Simulation summary

Q: What does HSE06 give for YRu2Ge2 in I4/mmm?
A: The calculated electronic band gap is 0.00 eV.

Task: estimate the mBEEF result for Mg5CaAs4 in P-3m1, #164.
Answer: calculated electronic band gap 1.62 eV

Q: What does mTASK give for HfSiO4 in I41/amd (+1.5% shear strain between [110] and [001])?
A: The calculated electronic band gap is 7.17 eV.
In the lab, unstrained HfSiO4 (amorphous) shows a band gap of 6.0 eV.

Q: What does M06-SX give for Al2O3 in R3m, #160 ((10-10) in-plane biaxial strain of +2.4%)?
A: The calculated electronic band gap is 6.42 eV.
Measurements on unstrained Al2O3 (sapphire, R-3c) find a band gap of 9.0 eV.

Task: estimate the HSE06 result for TlHg2LiSe4 in I-42m, #121.
Answer: calculated electronic band gap 0.84 eV

Task: estimate the r2SCAN result for PbCsCO3F in P-6m2, #187 ((0001) in-plane biaxial strain of +1%).
Answer: calculated electronic band gap 4.04 eV
Measurements on unstrained PbCsCO3F (P-6m2) find a band gap of 4.15 eV.

Task: estimate the LDA result for MgSe in P42/mnm, #136.
Answer: calculated electronic band gap 2.37 eV
Measurements on MgSe (zinc blende, F-43m) find a band gap of 4.05 eV (300 K).

Task: estimate the r2SCAN result for Nb5TaN6 in P-6m2, #187.
Answer: calculated electronic band gap 0.00 eV

Q: What does HSEsol give for TiFeO3 in Amm2 (remark: doubtful)?
A: The calculated electronic band gap is 1.23 eV.

Task: estimate the HSE06 result for Mo3IrRhAl3 in P3m1.
Answer: calculated electronic band gap 0.00 eV

Task: estimate the r2SCAN result for CaZrBi2 in R-3m (-1.2% uniaxial strain along [1-100]).
Answer: calculated electronic band gap 0.00 eV

Q: What does r2SCAN give for L12 Rh3Ta in Pm-3m, #221 (applied [110]–[001] shear of +4.5%)?
A: The calculated electronic band gap is 0.00 eV.

Q: What does HSE06 give for ordered Cs0.5K0.5CdAs0.25P0.75 in Cm, #8 (under an applied pressure of 0.5 GPa)?
A: The calculated electronic band gap is 0.86 eV.

Q: What does HSE03 give for YSr2Ba in P4/mmm, #123?
A: The calculated electronic band gap is 0.00 eV.

Q: What does DSH give for CuNa2KO2 in I4/mmm, #139?
A: The calculated electronic band gap is 5.33 eV.

Q: What does DSH give for LuSr2AsO6 in Fm-3m, #225?
A: The calculated electronic band gap is 7.05 eV.

Q: What does SCAN give for H5NBr2 in Imm2, #44?
A: The calculated electronic band gap is 5.03 eV.

Q: What does DD-RSH-CAM give for ordered LuAl0.5Ga0.5N2 in C2/m, #12 (in the Sc2AlGaN4 lattice)?
A: The calculated electronic band gap is 2.27 eV.

Q: What does HSEsol give for CuNiIn2 in P4/mmm, #123?
A: The calculated electronic band gap is 0.00 eV.

Q: What does LAK give for InGaBAlP4 in Pm, #6?
A: The calculated electronic band gap is 1.09 eV.

Task: estimate the r2SCAN+rVV10 result for CoFeZr4 in I422, #97.
Answer: calculated electronic band gap 0.00 eV

Q: What does DD-PBE0 give for CdZn2SeTe2 in P2?
A: The calculated electronic band gap is 0.71 eV.

Q: What does r2SCAN give for SnCoLa2 in R3m, #160 ((11-20) in-plane biaxial strain of -0.8%)?
A: The calculated electronic band gap is 0.00 eV.

Q: What does HSE06 give for CsIO3 in R3m, #160?
A: The calculated electronic band gap is 4.30 eV.
In experiments on it, the band gap is 4.2 eV (powder).

Q: What does AM05 give for Sn2Te2SeS in Pm?
A: The calculated electronic band gap is 0.00 eV.

Task: estimate the HSE06 result for Ag2ZnGeS2Te2 in Fmm2.
Answer: calculated electronic band gap 0.20 eV

Task: estimate the mTASK result for KC4N3 in P-1, #2.
Answer: calculated electronic band gap 5.05 eV

Q: What does HSE12 give for Si3GeSn2 in Imm2?
A: The calculated electronic band gap is 0.63 eV.

Q: What does sX-LDA give for SrO2 in Cmcm, #63?
A: The calculated electronic band gap is 4.42 eV.

Task: estimate the HSE06 result for Bi3AlGa3N in Pmm2, #25.
Answer: calculated electronic band gap 0.00 eV

Task: estimate the HISS+SOC result for ordered AgAlS0.5Se1.5 in C2, #5.
Answer: calculated electronic band gap 2.96 eV

Task: estimate the HSE06 result for In3Al2N3Sb2 in R3m.
Answer: calculated electronic band gap 0.00 eV